First-principles data

NiFe in P4mm, started as P4mm; MS2; total magnetic moment per atom 1.70 μB/atom; vs experiment: Fe0.5Ni0.5 (alloy, Fm-3m): saturation moment per atom 1.69 μB (experimental value quoted from Swartzendruber et al.)
Fe<sub>3</sub>AlB in Pm-3m, #221; GGA-PBEsol; total magnetic moment per atom 0.81 μB/atom
MnPtS<sub>4</sub> in P2/m, #10; LDA; total magnetic moment per atom 0.40 μB/atom
CsCl-type SiCo in Pm-3m, #221; r²SCAN; total magnetic moment per atom 0.46 μB/atom
MnFe<sub>3</sub> in P4/mmm, #123; GGA-PBE; total magnetic moment per atom 1.74 μB/atom
Ni<sub>2</sub>WSb in Fm-3m, #225; WC; total magnetic moment per atom 0.00 μB/atom
Na<sub>2</sub>CoNiO<sub>4</sub> in P-3m1, #164; GGA-PBEsol; total magnetic moment per atom 0.13 μB/atom
IrCo2 in Immm, +3% biaxial strain in the (010) plane; GGA-PBE; total magnetic moment per atom 0.00 μB/atom
O3-NaVS2 in R-3m; GGA-PBE (remark: not the ground state); total magnetic moment per atom 0.50 μB/atom
MnAu<sub>2</sub> in I4/mmm, #139, biaxially strained by -3% in the (001) plane; revPBE; total magnetic moment per atom 1.35 μB/atom; vs experiment: unstrained MnAu2 (I4/mmm): saturation moment per atom 1.16 μB (in a saturating field, field-induced ferromagnetic state, above 20 kOe)
Ca<sub>4</sub>Pd<sub>4</sub>NiAs<sub>5</sub> in Cmcm, #63; GGA-PBE; total magnetic moment per atom 0.00 μB/atom
MnPS3 in C2/m, -1.6% biaxial strain in the (001) plane; rev-vdW-DF2; total magnetic moment per atom 0.00 μB/atom
HfVN<sub>2</sub> in P4/mmm, #123; GGA-PBEsol (remark: not the ground state); total magnetic moment per atom 0.33 μB/atom
NiAs<sub>2</sub>V<sub>2</sub>O<sub>8</sub> in P2<sub>1</sub>/c, #14; PBE+U; total magnetic moment per atom 0.00 μB/atom
RbPtNiF5 in Imma; r²SCAN; total magnetic moment per atom 0.00 μB/atom
GdSO<sub>4</sub>F in Pnma, #62; PBE+U; total magnetic moment per atom 1.00 μB/atom
Cu<sub>2</sub>CoPtAl<sub>4</sub> in Cmmm, #65, biaxially strained by -1% in the (100) plane; GGA-PBEsol; total magnetic moment per atom 0.06 μB/atom
IrCoNiAl in F-43m, #216; GGA-PBE; total magnetic moment per atom 0.56 μB/atom
MoReS4 in P-6m2, at 3 GPa; LDA; total magnetic moment per atom 0.00 μB/atom
Fe<sub>2</sub>Ni in I4/mmm, #139; GGA-PBEsol; total magnetic moment per atom 1.79 μB/atom
L12 Pd<sub>3</sub>Fe; vdW-DF; total magnetic moment per atom 1.06 μB/atom; vs experiment: saturation moment per atom 1.1 μB (Cu3Au type, polycrystal, atomically ordered, extrapolated to 0 K, magnetisation)
NaMnF<sub>5</sub> in C2/c, #15; r²SCAN; total magnetic moment per atom 0.43 μB/atom
Na<sub>2</sub>NiTiO<sub>4</sub> in P2/m, #10, biaxially strained by -0.75% in the (100) plane; HSE; total magnetic moment per atom 0.25 μB/atom
FeCo<sub>5</sub> in P-3m1, #164; GGA-PBE; total magnetic moment per atom 1.78 μB/atom
Pb<sub>2</sub>CdFeO<sub>4</sub> in Pmmm, #47; PBE+U; total magnetic moment per atom 0.49 μB/atom
ErNb in P-6m2, #187; revPBE; total magnetic moment per atom 1.32 μB/atom
Ti<sub>3</sub>Zn<sub>5</sub> in P4/mmm, #123; GGA-PBE (remark: doubtful); total magnetic moment per atom 0.05 μB/atom
In<sub>2</sub>MnSnTe<sub>4</sub> in I-42m, #121; HSE; total magnetic moment per atom 0.00 μB/atom
BaFe<sub>2</sub>Mn<sub>2</sub>O<sub>8</sub> in R-3, #148; r²SCAN; total magnetic moment per atom 0.00 μB/atom
layered perovskite potassium tetrafluoromanganate(II); r²SCAN; total magnetic moment per atom 0.00 μB/atom
CoSe2 in Pa-3, on the lattice of CoTe2; HSE; total magnetic moment per atom 0.33 μB/atom
BaZrNi10 in P6/mmm, -2% biaxial strain in the (0001) plane; GGA-PBE; total magnetic moment per atom 0.25 μB/atom